With HSE06 hybrid DFT, we obtain for matlockite PbFCl a theoretical smallest direct gap of 4.645 eV. As measured, it has an optical gap of 4.59 eV (single crystal, transmission edge).
Calculations on MgHg2S3 (P3m1, No. 156) with DFT-LDA (remark: doubtful: the gap is so narrow that the bands may be crossed or inverted) yield a theoretical smallest direct gap of 0.107 eV.
With r2SCAN meta-GGA, we obtain for wurtzite indium phosphide (P63mc, No. 186) (uniaxially strained by +2% along [0001]) a theoretical smallest direct gap of 0.931 eV. In the lab, InP (P63mc) shows a band gap of 1.42 eV (nanostructure, 300 K, photoluminescence).
With r2SCAN meta-GGA, we obtain for HfSSe (P3m1, No. 156) (uniaxially strained by -3% along [0001]) a theoretical smallest direct gap of 1.743 eV.
With GW (G0W0@PBE), we obtain for rhombohedral barium titanate (uniaxially strained by -1% along [0001]) a theoretical smallest direct gap of 4.614 eV. As measured, unstrained BaTiO3 (P4mm) has a smallest direct gap of 3.05 eV (298 K, optical absorption).
Calculations on HfSn2O6 (P-3m1, No. 164) with DFT (PBEsol) yield a theoretical smallest direct gap of 2.258 eV.
With HSE06@PBE, we obtain for a sheet of GaS a theoretical smallest direct gap of 3.625 eV.
Calculations on SnSi2Ge3 (I-4m2, No. 119) (biaxially strained by -0.75% in the (001) plane) with PBE0 (remark: doubtful: the step to a band edge, which was taken from another method's bands, may not hold here) yield a theoretical smallest direct gap of 1.499 eV.
Calculations on InGa4BN6 (Cm, No. 8) with DFT (PBEsol) yield a theoretical smallest direct gap of 1.400 eV.
With HSE06@PBE, we obtain for Hf2SnGeO8 (Immm, No. 71) (uniaxially strained by -2.4% along [100]) a theoretical smallest direct gap of 3.966 eV.
With DFT (PBE), we obtain for ScNbO4 (Pmn21) a theoretical smallest direct gap of 2.562 eV. In experiments on ScNbO4 (monoclinic wolframite-type, P2/c), the band gap is 4.8 eV (powder, UV-vis diffuse reflectance).
Calculations on HfGeO4 (hafnium germanate) (P-421m, No. 113) with HSEsol yield a theoretical smallest direct gap of 4.193 eV.
Calculations on MgLaYO4 (I4mm, No. 107) with DFT (PBE) yield a theoretical smallest direct gap of 2.901 eV.
With DFT-LDA, we obtain for orthorhombic silicon disulfide (Ibam, No. 72) a theoretical smallest direct gap of 2.808 eV.
With WC, we obtain for ordered Hf0.5Zr0.5Se2 (P-4m2, No. 115) a theoretical smallest direct gap of 0.344 eV.
Calculations on ordered Si0.5Ge0.5 (P63mc, No. 186) with HSE06@PBE yield a theoretical smallest direct gap of 1.381 eV.
Calculations on Sb4Se3Te3 (Pmn21) (+0.5% biaxial strain in the (010) plane) with r²SCAN+D3(BJ) yield a theoretical smallest direct gap of 0.575 eV.
Calculations on Ba2SrTi3O9 (Amm2, No. 38) with mBJ yield a theoretical smallest direct gap of 3.231 eV.
Calculations on a sheet of SnS2 (+3% biaxial strain in its plane) with HSE06@PBE yield a theoretical smallest direct gap of 2.651 eV.
Calculations on HfTi2SiO8 (Pm, No. 6) (under uniaxial strain of +3% in the [010] direction, other dimensions fixed) with r2SCAN meta-GGA yield a theoretical smallest direct gap of 2.140 eV.
Calculations on ordered Sn0.25Si0.75 (R3m, No. 160) (uniaxially strained by +3% along [0001]) with RPBE (remark: doubtful: the gap is so narrow that the bands may be crossed or inverted) yield a theoretical smallest direct gap of 0.237 eV.
Calculations on ordered Si0.5Sn0.5 (F-43m, No. 216) with DFT-LDA yield a theoretical smallest direct gap of 0.743 eV.
With PBE0@PBE, we obtain for Y4MgZnSe8 (F-43m, No. 216) (at 2 GPa) a theoretical smallest direct gap of 2.227 eV.
With HSE06@PBE, we obtain for ordered GeS0.25Se0.75 (Pm, No. 6) (uniaxially strained by +0.5% along [010]) a theoretical smallest direct gap of 1.554 eV.
With GW (G0W0@PBE), we obtain for wurtzite AlN (P63mc) a theoretical smallest direct gap of 5.776 eV. Experimentally, AlN (P63mc) has a band gap of 6.1 eV (wurtzite, 0 K).
With HSE06+SOC, we obtain for ZnO (F-43m) a theoretical smallest direct gap of 2.299 eV. Measurements on it find a band gap of 3.27 eV (zinc blende).
With DFT (PBEsol), we obtain for LaSbSc2O6 (R32, No. 155) (at 8 GPa) a theoretical smallest direct gap of 1.049 eV.
With GW (G0W0@PBEsol), we obtain for ordered Ga0.5Al0.5As (P3m1, No. 156) a theoretical smallest direct gap of 1.263 eV.
Calculations on BiInS2Te (Imm2, No. 44) (at 2 GPa) with r²SCAN+D4 yield a theoretical smallest direct gap of 0.959 eV.
Calculations on ordered In0.5Ga0.5N (P-4m2, No. 115) (biaxially strained by +0.5% in the (001) plane) with HSE06@PBE yield a theoretical smallest direct gap of 1.340 eV. In experiments on In0.5Ga0.5N (alloy, wurtzite, P63mc), the band gap is 1.75 eV (film, 295 K, optical absorption).
With HSE06@PBE, we obtain for Cd4SSeTe2 (Cm, No. 8) a theoretical smallest direct gap of 0.817 eV.
With DFT (PBEsol), we obtain for GaAlS3 (Cc) (+0.75% biaxial strain in the (001) plane) a theoretical smallest direct gap of 2.198 eV.